[rev-vdW-DF2] ordered Ge0.2Si0.8C (space group R3m), P = 1 GPa: a = 2.936 Å, lattice constant c = 46.80 Å, density = 3.494 g/cm3, ⟨dNN⟩ = 1.782 Å, distance from silicon to the closest atom in its first coordination shell = 1.814 Å, distance from Si to its farthest first-shell neighbor = 2.391 Å
[PBE] CdHgZnS3 (space group Imm2): reciprocal of the direction-averaged inverse hole effective mass = 0.198 m_0
[EAM (force field)] WCo2 (space group P-3m1): volume = 13.5 Å^3/atom
[PBE] Ca2VNbO6 (space group P4/mmm): volume = 12.2 Å^3/atom
[rVV10] ordered Sn1.5Ge1.5N4 (space group P-6), under biaxial strain of -3% in the (0001) plane: calculated minimum direct energy gap = 0.885 eV
[PBE+D3(BJ)] ordered HfS1.5Se0.5 (space group P3m1), P = 4 GPa (remark: doubtful: the gap is so narrow that the bands may be inverted): effective mass of electrons = 0.47 m_0
[PBE+D3(BJ)] Mg2CaHgO4 (space group R3m), at 5 GPa: volume = 11.3 Å^3/atom
[LDA] In2GaPAs2 (space group Immm), P = 1 GPa: volume = 20.3 Å^3/atom
[TPSS] ordered In0.5Ga0.5Te, two-dimensional (2D) nanosheet (remark: doubtful): IP = 5.38 eV
[r2SCAN] KI (space group Fm-3m): reciprocal of the direction-averaged inverse hole effective mass = 1.106 m_0, melting temperature = 864.9 K; vs expt.: melting point 958 K
[PBEsol] ScCu2GaO4 (space group P-3m1), ε_[0001] = +0.8%, uniaxial: min. optical phonon freq. at Γ (imag. as negative) = 46.92 cm^-1, average ε∞ = 6.088, zero-frequency electronic refractive index (directional average) = 2.467
[r2SCAN] Ti2Ga (space group P63/mmc): electronic DOS in a window of about ±0.2 eV centered on the Fermi energy = 1.070 states/eV per atom
[revTPSS] ordered CdS0.5Se0.5, two-dimensional (2D) nanosheet: calculated minimum direct energy gap = 1.869 eV
[LDA] theta-aluminum(III) oxide: reciprocal of the direction-averaged inverse hole effective mass = 3.972 m_0
[MACE-MPA-0 (machine-learned potential)] Sc2ZnSiO6 (space group P-6m2): G_VRH = 33.32 GPa, Young's modulus E in the Hill approximation = 90.75 GPa, elastic tensor component C11 = 204.7 GPa, elastic tensor component C12 = 151.8 GPa, elastic tensor component C13 = 93.88 GPa, elastic tensor component C33 = 88.24 GPa
[PBEsol] LaPt3 (space group Pm-3m): electronic DOS in a window of about ±0.2 eV centered on the Fermi energy = 0.608 states/eV per atom, average electron speed at the Fermi level = 4.353 10⁵ m/s
[PBE] Mn6RuPd (space group P-6m2): calculated bandgap energy = 0.00 eV
[PBEsol] zirconium disulphide (space group P21/c), under biaxial strain of -2.4% in the (001) plane: volume = 19.4 Å^3/atom
[LDA] SbBN2 (space group C2/m) (remark: doubtful: it includes the strain energy of another functional's geometry): formation energy from the elements = -0.20 eV atom⁻¹
[r2SCAN] Fe3NiB2 (space group Cmcm), +1% biaxial strain in the (001) plane: electronic DOS in a window of about ±0.4 eV centered on the Fermi energy = 0.490 states/eV per atom, spin polarization near EF = -41.64 %, largest on-site spin moment = 2.558 μ_B, strain energy Es = 2.308 meV per atom, ⟨σ∥⟩ (tension positive) = 3.908 GPa
[HSE06@PBE] W3MoS8 (space group P-6m2), +1.2% shear strain between [0001] and [11-20]: calculated bandgap energy = 1.43 eV; vs expt.: Mo0.25W0.75S2 (alloy, P63/mmc): optical gap 1.9 eV (1 layer, reflectance contrast at room temperature)
[r2SCAN] WNb2Mo3Co7 (space group R3m), under biaxial strain of +1.5% in the (11-20) plane (remark: doubtful): strain energy Es = 6.996 meV per atom, ⟨σ∥⟩ (tension positive) = 5.377 GPa
[PBEsol] 2H-AuAlO2 (space group P63/mmc): density = 9.600 g/cm3, ⟨dNN⟩ = 1.966 Å, a = 2.898 Å, lattice constant c = 12.18 Å, Al-site bond length averaged over the 6 nearest neighbours = 1.922 Å
[PBEsol] Hf4CrN5 (space group I4/m): volume = 10.9 Å^3/atom
[r2SCAN] ZrTiV2Co4Si4 (space group Pm), -2% biaxial strain in the (001) plane: electronic DOS in a window of about ±0.4 eV centered on the Fermi energy = 0.699 states/eV per atom, strain energy Es = 11.96 meV per atom, ⟨σ∥⟩ (tension positive) = -7.704 GPa
[LDA] AgAuNi4Sn4 (space group Pm), ε_[010] = +2.4%, uniaxial: volume = 16.3 Å^3/atom
[HSEsol] ordered In0.2Ga0.2Al0.6As (space group R3m): calculated minimum direct energy gap = 1.035 eV
[PBE+D3(BJ)] CaBiS2F (space group P4/nmm) (remark: without LO-TO splitting): ω_max(Γ) = 387 cm^-1
[B3LYP+D3(BJ)-ATM] ScBa2NbO6 (space group P4/mmm): calculated bandgap energy = 2.08 eV
[PBE0] yttrium monoaluminate (space group R32), keeping the ScAlO3 lattice: calculated minimum direct energy gap = 7.465 eV
[HSE06@PBE] ordered Ge0.5Si2.5N4 (space group R-3m), under biaxial strain of +1.6% in the (0001) plane: calculated minimum direct energy gap = 3.393 eV
[PET-MAD-S 1.6 (machine-learned potential)] niobium monophosphide (space group I41md), ε_[001] = -1.5%, uniaxial: strain energy Es = 2.007 meV per atom, axial stress under uniaxial loading (tensile positive) = -2.699 GPa